Simulation summary

Compound; Symmetry; Case; Theory; Result; observed
pyroxmangite (MnSiO3); -; -; r2SCAN+U; average volume per atom 11.6 Å3/atom; volume = 11.60 Å³/atom (diffraction)
Ta2WRe; Fm-3m; -; r2SCAN meta-GGA; "mass density 18.45 g/cm3; signed distance to the hull of all other phases (positive above) 16 meV per atom; atomization energy per atom 8.17 eV atom⁻¹; density of states at the Fermi level 0.42 per eV per atom"; -
Ti3IrN; Imma; (121) facet; r2SCAN meta-GGA; E_vac − EF 2.85 eV; -
Rb2GeSe3; C2/m; -; HSE06 hybrid DFT; theoretical VBM–CBM gap 2.48 eV; -